First-principles data

| compound | symmetry | system | experiment | method | result |
|---|---|---|---|---|---|
| SnZnSe2 | R3m | at 2 GPa | - | rVV10 | lowest optical phonon at the zone centre (negative if imaginary) 34.96 cm⁻¹ |
| Ir2 Ru1 W1 | I-4m2, #119 | - | - | DFT-r2SCAN | lowest optical phonon at the zone centre (negative if imaginary) 114.9 cm⁻¹ |
| N2 Si1 | Pa-3, #205 | uniaxial strain ∥ [111]: -1% | - | DFT-PBEsol | lowest optical phonon at the zone centre (negative if imaginary) 403.7 cm⁻¹; mean electronic relative permittivity 5.559; long-wavelength refractive index (mean over directions) 2.358; birefringence (extraordinary less ordinary index) -0.014 |
| HfAg2 | P4/nmm | - | - | DFT-HSE06 | lowest optical phonon at the zone centre (negative if imaginary) 63.93 cm⁻¹ |
| Cd1 S1 Se1 Te2 Zn3 | Cm, #8 | - | - | PET-MAD-S 1.6 (machine-learned potential) | lowest optical phonon at the zone centre (negative if imaginary) 58.05 cm⁻¹ |
| hexagonal germanium dioxide | - | under biaxial strain of -3% in the (0001) plane | unstrained GeO2 (P42/mnm): electronic permittivity = 4.4 (along c); unstrained GeO2 (hexagonal, P3121): size of the birefringence = 0.04; unstrained GeO2 (quartz, P3121): refractive index = 1.735 | DFT-r2SCAN | lowest optical phonon at the zone centre (negative if imaginary) 133.8 cm⁻¹; mean electronic relative permittivity 3.035; long-wavelength refractive index (mean over directions) 1.742; birefringence (extraordinary less ordinary index) 0.045 |
| Cd1 Se3 Te1 Zn3 | Cm, #8 | uniaxial strain ∥ [001]: -3% | - | MACE-MPA-0 (machine-learned potential) | lowest optical phonon at the zone centre (negative if imaginary) 29.94 cm⁻¹ |
| NiAlGe | F-43m | at 4 GPa | - | DFT (LDA) | lowest optical phonon at the zone centre (negative if imaginary) 224.1 cm⁻¹ |
| Ga1 H6 Y1 | R-3m, #166 | under biaxial strain of -1% in the (0001) plane | - | HISS | lowest optical phonon at the zone centre (negative if imaginary) -576.5 cm⁻¹ |
| ruthenium monosilicide (RuSi) | Pnma, #62 | using the NiSi cell parameters | - | DFT-r2SCAN | lowest optical phonon at the zone centre (negative if imaginary) 148.8 cm⁻¹ |
| strontium peroxide (SrO₂) | Cmcm, #63 | under biaxial strain of +2% in the (001) plane | - | DFT-r2SCAN | lowest optical phonon at the zone centre (negative if imaginary) 99.23 cm⁻¹; mean electronic relative permittivity 2.618; long-wavelength refractive index (mean over directions) 1.618 |
| germanium carbide (GeC) | P4₂/mnm, #136 | using the SiC cell parameters | - | DFT-PBEsol | lowest optical phonon at the zone centre (negative if imaginary) -67.66 cm⁻¹ |
| Cu2 Hf1 Na2 Te4 | C2/m, #12 | - | - | DFT-PBEsol | lowest optical phonon at the zone centre (negative if imaginary) 23.71 cm⁻¹ |
| Ag1 Ba2 N1 Zn1 | P4/mmm, #123 | - | - | DFT-HSE06 | lowest optical phonon at the zone centre (negative if imaginary) 45.25 cm⁻¹ |
| Pt2 Y3 Zn1 | P4/mmm, #123 | using the Y₃Co₂Zn cell parameters | - | DFT-PBEsol | lowest optical phonon at the zone centre (negative if imaginary) 68.11 cm⁻¹ |
| As1 Ga4 P1 Sb2 | I-4, #82 | - | - | B3LYP | lowest optical phonon at the zone centre (negative if imaginary) 75.16 cm⁻¹ |